DFT-LDA predicts that Sc2N in P63mc has a mean atomic volume of 15 A^3/atom. GGA-PBEsol gives Hf2N in I41/amd a mean atomic volume of 15 A^3/atom. PET-OMAD-S (machine-learned potential) gives Ti4GaSn in P-6m2 a mean atomic volume of 17 A^3/atom. HISS+SOC predicts that CsSnH in P21/m has a mean atomic volume of 34 A^3/atom. Experiment gives Li2IrGa (Fm-3m) a volume of 13.77 Å³/atom (diffraction). PET-OMAD-S (machine-learned potential) gives Li2IrGa in F-43m a mean atomic volume of 13 A^3/atom. GGA-PBEsol predicts that Ag3SbO4 in P-43n (+2% strain applied along the [110] axis) has a mean atomic volume of 15 A^3/atom. MS2 predicts that ZnLi3 in Pm-3m has a mean atomic volume of 16 A^3/atom. MACE-MPA-0 (machine-learned potential) predicts that Ti4IrAu in P4/mmm has a mean atomic volume of 16 A^3/atom.